Calculated properties

Formula; Symmetry; Case; Theory; Remark; Formation enthalpy [eV/atom]; expt.
Zr5Ru; P4/mmm; -; PBEsol; -; -0.20; -
Cd6Se5Te; P31m; -; PET-OMAD-S (machine-learned potential); -; -0.53; -
AlIrLa; Pnma; -; optB88-vdW; doubtful: it includes the strain energy of another functional's geometry; -0.82; -
Rb2PdF6; Fm-3m; -; HSE06; -; -2.21; -
Pt4La4Sr; I4/m; -; HSE06; doubtful: it includes the strain energy of another functional's geometry; -1.10; -
TaI3Br; C2/m; -; PET-OMAD-S (machine-learned potential); doubtful: it includes the strain energy of another functional's geometry; -0.71; -
GaMg3; R-3m; -; r2SCAN+D3(BJ)-ATM+SOC; doubtful: it includes the strain energy of another functional's geometry; -0.09; -
Al4Ga3InAs8; C2; -; PBEsol; -; -0.35; -
GaSiO3; P-31m; -; HSE06; -; -2.21; -
Al5Ni4Rh; P4/mmm; -; r2SCAN+rVV10; doubtful: it includes the strain energy of another functional's geometry; -0.76; -
W3VB8; P6/mmm; -; PBEsol; -; -0.30; -
AgYSrSSe2; Cmcm; -; r2SCAN+rVV10; -; -1.83; -
SrO3; Aea2; -; LDA; doubtful: it includes the strain energy of another functional's geometry; -1.73; -
HfCl2Br2; P2/c; -; r2SCAN+D3(BJ); -; -1.99; -
HfGeO4 (hafnium germanate); P4/nbm; -; SevenNet-0 (machine-learned potential); -; -2.61; -
β′-molybdenum(VI) oxide; -; -; r2SCAN+rVV10; doubtful: it includes the strain energy of another functional's geometry; -2.10; MoO3 (Pnma): formation enthalpy -745.3 kJ/mol (298 K, Kubaschewski thermochemical tables)
PtLa2Se; P63/mmc; -; vdW-DF2; doubtful: it includes the strain energy of another functional's geometry; -1.65; -
In5P3S3; Pmm2; -; r2SCAN; -; -0.52; -
Al5InSb6; Pm; -; PET-MAD-S 1.6 (machine-learned potential); -; -0.25; -
Pt8Sr2Sb5P7; P1; -; PET-OMat-S (machine-learned potential); -; -0.66; -
Zn2Mg3CdTe6; Cm; -; LDA; doubtful: it includes the strain energy of another functional's geometry; -0.58; -
Sn4Sb3AsS2Te8; Cm; -; r2SCAN+rVV10; doubtful: it includes the strain energy of another functional's geometry; -0.21; -
AlTi8Sb2; C2/m; -; MS-PBEl; doubtful: it includes the strain energy of another functional's geometry; -0.33; -
TiNbMoS6; -; sheet; r2SCAN; -; -1.10; -